Crystal	Symmetry	experiment	Theory	Remark	Enthalpy of formation [eV atom⁻¹]
TiScNO2	Imma	-	PBEsol	-	-2.6
Ni7MnAg2Ca2	Pm	-	MACE-MPA-0 (machine-learned potential)	-	-0.1
AuNa3Te2	I4_132	-	SevenNet-0 (machine-learned potential)	-	-0.8
HfB12	Fm-3m	-	RPA@r²SCAN	-	-0.2
Al2B4PAs5	Cm	-	HSE06	doubtful: it includes the strain energy of another functional's geometry	-0.1
Rb2Sn2AsBi	P3m1	-	PBEsol+D3(BJ)	-	-0.3
SnPbS2	Amm2	-	TPSS	doubtful: it includes the strain energy of another functional's geometry	-0.5
Sr2RuZnO6	I4/m	-	r2SCAN	-	-2.1
NbZr2HfS8	C222	-	MS1	-	-1.3
CoFe3Hf4	P4/mmm	-	PBEsol	-	-0.4
AgTi2	I4/mmm	formation enthalpy = -6.901 kJ/mol, or -0.02384 eV/atom (powder, direct synthesis calorimetry)	PBEsol	-	-0.1
Ti5Ta	P-62m	-	PBEsol+SOC	-	0.1
YScAu2Pb2	P3m1	-	r²SCAN+rVV10	doubtful: it includes the strain energy of another functional's geometry	-0.7
In2Ga2S5Se	C2	-	PBEsol	-	-0.5
HfIr6Ge6	P6/mmm	-	PET-OMat-S (machine-learned potential)	-	-0.2
CdHgZn3S5	R3m	-	r2SCAN	-	-0.8